First-principles data

Compound	Space group	Case	Theory	Remark	Result	expt.
orthorhombic WP₂	-	(0 1 0) surface plane, 11.1-Å-thick slab	PW91	-	work function 5.00 eV	-
SnSSe	-	substitutional chlorine on the sulfur site (ClS) in a sheet, x_Cl = 25%	DFT (PBEsol)	-	height between the outermost atoms 3.282 Å; mean distance from the doped site to its 3 nearest neighbours 2.785 Å; change in area per atom 2.261 %	-
Cd₃ZnS₂Se₂	R3m, No. 160	-	PBE+D3	-	computed smallest direct gap 0.832 eV	-
Ba₂NbSnO₆	P4/mmm, No. 123	neutral missing oxygen atom (VO) (next to 2 Sn), pure-element reservoirs, 30-atom supercell	DFT (PBE)	-	formation energy 2.84 eV	-
ScCu₃In₂O₆	C2/m, No. 12	(0 1 0) surface plane, 14.8-Å-thick slab	HSE06 hybrid DFT	-	computed smallest direct gap 1.733 eV	-
AlIn₅WO₁₂	P1, No. 1	-	MACE-MPA-0 (machine-learned potential)	-	transverse speed of sound in a polycrystal 2.953 km/s; elastic Debye temperature 426.7 K	-
WMoB4	R3m	neutral W-on-Mo antisite, 24-atom cell, from the pure elements	SevenNet-0 (machine-learned potential)	-	formation energy 0.12 eV	-
alpha-Bi₂Pd	C2/m, No. 12	(0 1 0) surface plane, 4.3-Å-thick slab	PW91	-	density of states within about 0.2 eV of the Fermi level 0.578 states/eV per atom	-
zinc-blende InSb	F-43m	(110) surface, 9.2 Å film	DFT (PBEsol)	-	ionization energy 4.58 eV	ionisation energy = 4.77 eV (single crystal, (110) face, photoelectric threshold)
TaNbC	P3m1, No. 156	(112̄0) surface plane, 6.2-Å-thick slab	DFT-LDA	doubtful: it includes the strain energy of another functional's geometry	surface energy 3.90 J/m²	-
rock-salt MgS	Fm3̄m, No. 225	(0 0 1) surface plane, 7.8-Å-thick slab	MS2	doubtful: it includes the strain energy of another functional's geometry	surface energy 0.49 J/m²	-
CsCrP₂Te₇	C2, No. 5	-	HSEsol	-	computed band gap 0.78 eV	-
YN	-	(001)-oriented film, ~15 Å thick, outermost Y replaced by Sc	DFT (PBEsol)	-	ionization energy 4.31 eV	-
MgSiTe3	R3m	sheet, 2 layers	rVV10	doubtful	work function 5.71 eV	-
SnGeO₄	P2₁/c, No. 14	(0 0 1) surface plane, 4.9-Å-thick slab	DFT (PBEsol)	-	ionization energy 7.39 eV	-
WMoS₂Te₂	P3m1, No. 156	neutral molybdenum on the tungsten site (MoW), pure-element reservoirs, 24-atom supercell	r2SCAN meta-GGA	doubtful: it includes the strain energy of another functional's geometry	formation energy -0.52 eV	-
BeTe	F4̄3m, No. 216	(1 1 0) surface plane, 13.9-Å-thick slab	PET-OMAD-S (machine-learned potential)	-	surface energy 0.51 J/m²	-
3R-MoS₂	-	freestanding sheet, 2-layer stack	r²SCAN+D3(BJ)	doubtful	ionization energy 5.60 eV	MoS2 (2H monolayer, P63/mmc): ionisation energy = 6.02 eV (monolayer, UPS)
NiSi₂	Fm3̄m, No. 225	substitutional platinum on the nickel site (PtNi), 1 of 8 replaced	r2SCAN meta-GGA	doubtful: it includes the strain energy of another functional's geometry	substitution energy 0.10 eV	-
KBi₂	Fd3̄m, No. 227	-	DFT (PBEsol)	doubtful: the k-mesh, or the interpolation on it, may be too coarse	formation energy -0.36 eV per atom	-
beta-V₂O₅	-	freestanding sheet, layer number N = 1	r2SCAN meta-GGA	-	ionization energy 9.21 eV	-
Ga₂NAs	P3m1, No. 156	-	DFT (PBE)	-	density of states within about 0.4 eV of the Fermi level 0.136 states/eV per atom	-
W₃S₅Se	Cm, No. 8	freestanding sheet, layer number N = 1	DFT (PBE)	doubtful	electron affinity 3.65 eV	-
Al₂GaP₂As	P3m1, No. 156	(112̄0) surface plane, 3.9-Å-thick slab	DFT (PBE)	-	electron affinity 3.71 eV	-
GeSi₄C	P3m1, No. 156	neutral missing germanium atom (VGe), 24-atom simulation cell	r2SCAN meta-GGA	-	density of states within about 0.4 eV of the Fermi level 0.182 states/eV per atom	-
As3P	R-3m	-	PBE+D3(BJ)	-	volume 19.9 Å³ per atom	-
W₂MoSi₆	C222, No. 21	(0 0 1) surface plane, 13.3-Å-thick slab	r2SCAN meta-GGA	-	work function 4.24 eV	-
BaSnPCl	R3m, No. 160	freestanding sheet, 4-layer stack	optB88-vdW	doubtful	work function 3.44 eV	-
2H-TaS₂	P6₃/mmc, No. 194	substitutional nitrogen on the sulfur site (NS), 1 of 16 replaced	PBE+D3(BJ)	-	substitution energy 1.52 eV	-
ZnSnO₃	C2/m, No. 12	(0 0 1) surface plane, 11.8-Å-thick slab	DFT (PBE)	-	surface energy 0.60 J/m²	-
TiHfCN	R3m, No. 160	neutral missing nitrogen atom (VN), pure-element reservoirs, 28-atom supercell	DFT (PBE)	doubtful: it includes the strain energy of another functional's geometry	formation energy 3.12 eV	-
Sn₂SSe	Amm2, No. 38	freestanding sheet, 3-layer stack	rev-vdW-DF2	-	cleavage energy 0.50 J/m²	-